DFT results

- Al₂Ru (I4/mmm, #139), (110) surface plane, 13.4 Å film: DFT (PBEsol) (remark: doubtful: it includes the strain energy of another functional's geometry) surface energy 1.98 J/m2
- CSi₁₀Sn (Pm, #6): MACE-MPA-0 (machine-learned potential) energy of mixing from SnSi5 and CSi5 in the P3m1 structure -7.411 meV/atom
- As₂GaIn₃Sb₂ (Cm, #8): LAK calculated band gap 0.00 eV
- HfSn2GeO8 (Pm), neutral Sn vacancy (site 2 of 2), 24-atom cell: DFT (PBE) mean outward shift of the defect site's first shell of neighbours 0.146 Å, largest shift of a host atom 0.380 Å
- CdPSe3 (R-3), sheet, 1 layer: DFT-LDA electron effective mass 0.16 m_e
- Cu₃Ni (R3̄m, #166): DFT-LDA formation energy 0.00 eV/atom
- ordered Sn₀.₁₂₅Si₀.₃₇₅Ge₀.₅ (Cm, #8): r2SCAN meta-GGA calculated band gap 0.37 eV
- high-pressure rhombohedral ClKO₃: DFT (PBE) calculated smallest direct gap 5.124 eV [experiment: ClKO3 (P21/m): band gap 8.0 eV (reflection and photoemission yield spectra)]